| Compound | Symmetry | System | experiment | Theory | Theoretical smallest direct gap [eV] |
|---|---|---|---|---|---|
| trigonal Ga5Al3Se8 | P3m1 | +3% biaxial strain in the (0001) plane | - | PBE+D3 | 0.524 |
| rhombohedral SnSiO4 | R-3m | - | - | HSE06@PBE | 4.734 |
| cubic RbO4Cl | F-43m | - | - | GW (G₀W₀@PBEsol) | 8.543 |
| trigonal In3GaSe4 | P3m1 | +1% biaxial strain in the (0001) plane | - | HSE06@PBE | 0.732 |
| tetragonal Cd5Se4Te | I-4m2 | on the lattice of Hg5Se4Te | CdSe0.8Te0.2 (alloy, P63mc): band gap = 1.56 eV (film, optical absorption) | HSE06 | 1.255 |
| vacancy-ordered double perovskite Cs2SnCl6 | Fm-3m | - | optical gap = 4.4 eV (cubic vacancy-ordered perovskite, powder, optical absorption) | HSE06@PBE | 3.969 |
| trigonal W2Mo2S7Se | P3m1 | at 2 GPa | - | HSE06@PBE | 1.749 |
| tetragonal Mg2GeSiP4 | I-4 | at 10 GPa | - | PBE0@PBE | 1.467 |
| orthorhombic Pb2HfSnO6 | Pmm2 | - | - | PBEsol+U | 2.239 |
| rhombohedral ScYO3 | R3c | -2.25% uniaxial strain along [0001] | - | PBE0 | 6.736 |
| zincblende tin carbide | - | - | - | HSE06@PBE | 1.524 |
| rhombohedral GaAl4P4As | R3m | at 4 GPa | - | r²SCAN | 2.457 |